Simulation summary

half-Heusler YNiBi
functional: DFT (PBEsol)
volume: 21.7 Å³/atom

LaLuAl₂O₆ (space group #51), Pmma ordering, 33% unlike pairs
functional: SevenNet-0+D3(BJ) (machine-learned potential)
volume: 10.4 Å³/atom

TiZrCN (space group #123), uniaxially strained by -1.5% along [100]
functional: SevenNet-0 (machine-learned potential)
volume: 11.4 Å³/atom

CsTiOSe (space group #25)
functional: DFT (LDA)
volume: 24.8 Å³/atom

HfWN₂ (space group #174)
functional: DFT (PBE)
volume: 11.7 Å³/atom

ZrO2 (space group P42/nmc)
functional: DFT (LDA)
volume: 10.8 Å³/atom
experimental value: volume 11.16 Å³/atom (diffraction)

V₂WMoS₈ (space group #187), +0.75% (0001) biaxial strain
functional: DFT (LDA)
remark: doubtful
volume: 16.5 Å³/atom

Y2TaNbO8 (space group P-4m2), -1% biaxial strain in the (100) plane
functional: DFT (PBEsol)
volume: 14.4 Å³/atom